Calculated properties

(100)-oriented Li3AgCl3Br surface (space group I4mm, #107), 12.9 Å film by HSE06@PBE -> calculated band gap Eg 4.1 eV
WSeTe (space group P63mc, #186), two-dimensional structure, 1 layer by r2SCAN (remark: doubtful) -> ionization potential 5.5 eV
B2NP (space group R3m), (11-20) surface, 8.7 Å film by PBEsol -> calculated minimum direct band gap 0.917 eV
AgBiO2 (space group Pmc21, #26) by PBE (remark: doubtful) -> heat of formation -0.7 eV per atom
CuAu (space group C2/m), (010) surface, 5.5 Å film by PET-MAD-S 1.6 (machine-learned potential) -> surface energy γ 1.3 J m-2
B2 CoFe (space group Pm-3m) by PBEsol -> volume 11 Å³ per atom; vs observed: volume = 11.66 Å³/atom (diffraction)
(111)-oriented L12 AuCu3 surface (space group Pm-3m, #221), 8.6 Å film by PBEsol -> average nearest-neighbor distance 2.586 angstrom, slab thickness between the outermost nuclei 6.538 angstrom, minimum nearest-neighbour distance 2.558 angstrom
HfGeO4 (space group F222, #22) by MACE-MPA-0 (machine-learned potential) -> volume 13 Å³ per atom; vs observed: HfGeO4 (I41/a): volume = 10.34 Å³/atom (diffraction)
HfNiSi (space group F-43m, #216) by HSE06 -> calculated band gap Eg 0.9 eV
W2MoS3Se3 (space group Cm, #8), two-dimensional structure, 1 layer by HSE06@PBE -> calculated minimum direct band gap 2.302 eV
MnP-type PdSi (space group Pnma), (010) surface, 8.6 Å film by PBEsol -> E_vac − EF 4.8 eV
TaNbCN (space group P3m1, #156), neutral O interstitial defect (O_{i}), 36-atom cell by r2SCAN -> N(E) within ~0.4 eV of EF 0.443 states/eV per atom
NbAl3, thin film exposing the (100) face, about 8 Å thick by PBE -> E_vac − EF 4.3 eV
Sb4SeTe5, two-dimensional structure by HSE06@PBE -> electron affinity χ 4.1 eV
CuZr2 (space group C2/m, #12) by PBEsol -> N(E) within ~0.2 eV of EF 0.997 states/eV per atom
Ga2AsSb (space group Pmc21, #26) by r2SCAN -> volume 26 Å³ per atom
MnFeTe2 (space group P-3m1), (10-10) surface, 7.2 Å film by PBE -> average nearest-neighbor distance 2.569 angstrom, slab thickness between the outermost nuclei 5.986 angstrom, minimum nearest-neighbour distance 2.487 angstrom
SnSi5 (space group P-3m1, #164), P dopant on a Si site (PSi) (site 3 of 5), 2.5% P by r2SCAN -> N(E) within ~0.4 eV of EF 0.102 states/eV per atom
cubic Ag2O (space group Pn-3m) by HSE06+D3(BJ) -> calculated band gap Eg 1.2 eV; vs observed: band gap = 1.4 eV
2H-WS2, two-dimensional structure, 1 layer by PBE -> calculated minimum direct band gap 1.942 eV; vs observed: bulk WS2 (P63/mmc): smallest direct gap = 2.0 eV (300 K, A exciton transition energy, exciton binding not added)
(11-20)-oriented wurtzite CdS surface (space group P63mc, #186), 4.1 Å film by PBEsol+D3(BJ) -> electron affinity χ 3.5 eV; vs observed: CdS (P63mc): electron affinity = 4.8 eV (single crystal, photoemission)
(100)-oriented MgZr2TiBi2 surface (space group Immm, #71), 8.3 Å film by LDA -> N(E) within ~0.2 eV of EF 0.954 states/eV per atom
In3GaN2As2 (space group P-4m2, #115), Sn dopant on an As site (SnAs) (site 2 of 3), 25% Sn by r2SCAN (remark: doubtful) -> N(E) within ~0.4 eV of EF 0.187 states/eV per atom
WC-type TaC (space group P-6m2) by PET-MAD-S 1.6 (machine-learned potential) -> highest Γ-point phonon frequency of the simulation cell 557.5 cm⁻¹
LiBC5, thin film exposing the (010) face, about 12 Å thick ({10-10} on the underlying hexagonal axes), with Ge for the outermost C by PBE -> E_vac − EF 3.5 eV
TiMoC2 (space group R-3m, #166), neutral Mo vacancy (VMo), 28-atom cell, from the pure elements by PET-OMat-S (machine-learned potential) -> ΔEf 3.7 eV
(110)-oriented half-Heusler NiMnSb surface, 4.1 Å film by PBEsol -> N(E) within ~0.2 eV of EF 0.648 states/eV per atom, maximum local spin moment 3.733 Bohr magnetons
ScVSi2S2 (space group P4mm), neutral S vacancy (next to 4 Sc and 1 V), 24-atom cell, from the pure elements by PBE -> ΔEf 2.6 eV
ZnHgB4C2Si2 (space group Pm) by LDA -> volume 13 Å³ per atom
(010)-oriented Ge2SeTe surface (space group Cm, #8), 12.1 Å film by r2SCAN -> electron affinity χ 4.2 eV
CuSn3O4 (space group P4mm, #99), Li dopant on a Cu site (LiCu), 1 in 4 by rev-vdW-DF2 -> cell length a 3.837 angstrom, lattice constant c 9.014 angstrom, average distance from the impurity site to the 4 nearest atoms 2.024 angstrom, ΔV/V (per-atom volumes) -0.497 %
(100)-oriented Ga2PAs surface (space group C2/m, #12), 6.6 Å film by HSE06@PBE -> electron affinity χ 3.6 eV